First-principles data

Task: estimate the HSE result for the (100) surface plane of Sr$_2$TiO$_3$F$_2$ (No. 129) (5.6 Å film).
Answer: ionization energy 6.42 eV

Task: estimate the HSE result for the (11-20) surface plane of KIrF$_6$ (No. 166) (11.4 Å film).
Answer: ionization energy 8.50 eV

Q: What does LDA give for the (110) surface plane of MgHg$_2$SSe$_2$ (No. 36) (12.6 Å film)?
A: The ionization energy is 5.81 eV.

Task: estimate the PBEsol+U result for the (010) surface plane of FeBi$_2$SnO$_6$ (No. 14) (9.0 Å film).
Answer: ionization energy 4.98 eV

Q: What does HSE give for the (11-20) surface plane of K$_6$AsBi (No. 187) (5.9 Å film)?
A: The ionization energy is 2.09 eV.

Q: What does r²SCAN give for the (100) surface of Cs2NiCl5 (I4mm) (7.2 Å film)?
A: The ionization energy is 6.64 eV.

Task: estimate the r²SCAN result for a slab model of the (001) surface of KHgSe (about 7 Å thick (on the ordered crystal's own axes), with Tl for the outermost K).
Answer: ionization energy 4.36 eV

Task: estimate the optPBE-vdW result for the (010) surface of Sr2Cu2HfSe5 (C2/m) (8.0 Å film).
Answer: ionization energy 4.78 eV

Q: What does vdW-DF3-opt2 give for a sheet of HfS2Cl2 (C2/m) (2 layers)?
A: The ionization energy is 6.23 eV.

Task: estimate the r²SCAN result for an isolated sheet of Au$_2$BrI (remark: doubtful).
Answer: ionization energy 5.04 eV

Q: What does r²SCAN+rVV10 give for an isolated sheet of Ge$_2$SSe (No. 14) (1 layer) (remark: doubtful: it relaxed to a cell whose proportions differ from the given one's by over 8%)?
A: The ionization energy is 5.27 eV.
As measured, Ge2SSe (alloy, Pnma) has an ionisation energy of 5.6 eV (XPS).

Q: What does sX-LDA give for the (11-20) surface plane of TiSiC$_2$ (No. 160) (6.3 Å film) (remark: doubtful: the cells may differ in a second way, such as a distortion that only some of them made, so their differences needn't come from the stated change)?
A: The ionization energy is 4.66 eV.